* (112)-oriented CaBiS2F surface [#129], outermost layer CaS, subsurface Bi, from the bulk band edges: HSE06 hybrid DFT VBM depth below vacuum 4.85 eV
* (100)-oriented SrCrF6 surface [#12], outermost layer F, subsurface 2 F, from the bulk band edges: r2SCAN+U VBM depth below vacuum 8.04 eV
* (100)-oriented Rh2O3(II)-type ferric oxide surface [#60], outermost layer O, subsurface Fe, from the bulk band edges: r2SCAN+U VBM depth below vacuum 6.11 eV; vs experiment: Fe2O3 (hematite (alpha, corundum type), R-3c): ionisation energy = 6.6 eV (film, photoelectron spectroscopy)
* TiSnO3 [P21/m], (100) surface, ending in Sn over O, from the bulk band edges: r2SCAN+rVV10 VBM depth below vacuum 5.31 eV
* (10-1)-oriented monoclinic double perovskite Sr2ScNbO6 surface, outermost layer O, subsurface O and O, from the bulk band edges: HSE06 hybrid DFT VBM depth below vacuum 7.19 eV
* MgTe [P42/mnm], (001) surface, ending in MgTe over MgTe, from the bulk band edges: HSE06 hybrid DFT VBM depth below vacuum 6.08 eV
* (100)-oriented β-boron oxide surface, outermost layer O, subsurface B, from the bulk band edges: r2SCAN meta-GGA VBM depth below vacuum 9.35 eV
* MgMoN2 [P63/mmc], (10-11) surface, ending in Mo over N, from the bulk band edges: HSE06 hybrid DFT VBM depth below vacuum 3.84 eV
* (0001)-oriented alpha-gallium oxide surface [#167], outermost layer Ga, subsurface 3 O, from the bulk band edges: r2SCAN meta-GGA VBM depth below vacuum 7.03 eV
* (001)-oriented Sr3Ti2O5F4 surface [#139], outermost layer F, subsurface Sr, from the bulk band edges: r2SCAN meta-GGA VBM depth below vacuum 5.69 eV
* Cu2Al2Te3S [C2], (11-1) surface, ending in CuAlTeS over Al, from the bulk band edges: HSE06 hybrid DFT VBM depth below vacuum 5.54 eV
* (11-20)-oriented HfNb3O6 surface [#148], outermost layer O, subsurface O (out of NbO2), NbO (out of NbO2) and NbO, from the bulk band edges: r2SCAN meta-GGA VBM depth below vacuum 5.20 eV
* (101)-oriented BaMn2P2 surface [#139], outermost layer a half layer of Ba, subsurface Mn, from the bulk band edges: r2SCAN meta-GGA VBM depth below vacuum 2.28 eV
* (001)-oriented AgZn2AlS4 surface [#121], outermost layer a half layer of Zn, subsurface 2 S, from the bulk band edges: r2SCAN meta-GGA VBM depth below vacuum 5.91 eV
* (0001)-oriented K3NaP2O6F2 surface [#164], outermost layer a half layer of K, subsurface F, from the bulk band edges: r2SCAN meta-GGA VBM depth below vacuum 5.12 eV
* (110)-oriented chalcopyrite BeSiAs2 surface, outermost layer BeSiAs2, subsurface BeSiAs2, from the bulk band edges: HSE06 hybrid DFT VBM depth below vacuum 5.55 eV
* (001)-oriented Tl3BiCl6 surface [#84], outermost layer 2 Cl, subsurface Tl3BiCl2, from the bulk band edges: r2SCAN+rVV10 VBM depth below vacuum 7.01 eV
* (110)-oriented chalcopyrite-type zinc silicon phosphide surface, outermost layer ZnSiP2, subsurface ZnSiP2, from the bulk band edges: r2SCAN meta-GGA VBM depth below vacuum 5.62 eV
* (110)-oriented CuAlTeSe surface [#9], outermost layer Cu, subsurface Te and Cu, from the bulk band edges: r2SCAN meta-GGA VBM depth below vacuum 4.96 eV
* Bi2B8O15 (bismuth octaborate) [#2], (001) slab, outermost layer O, subsurface BiB2O3, from the bulk band edges: HSE06 hybrid DFT VBM depth below vacuum 5.75 eV
* NiSeO3 (nickel selenite) [#62], (001) slab, outermost layer O, subsurface 2 O, from the bulk band edges: HSE06 hybrid DFT VBM depth below vacuum 7.13 eV
* (111)-oriented UH8C14O6 surface [#12], outermost layer O, subsurface H, from the bulk band edges: HSE06 hybrid DFT VBM depth below vacuum 6.95 eV
* MoN2 (molybdenum dinitride) [#194], (0001) slab, outermost layer N, subsurface Mo, from the bulk band edges: r2SCAN meta-GGA VBM depth below vacuum 6.72 eV
* (31-1)-oriented Y2MgMnO6 surface [#12], outermost layer 2 O, subsurface O, from the bulk band edges: HSE06 hybrid DFT VBM depth below vacuum 7.47 eV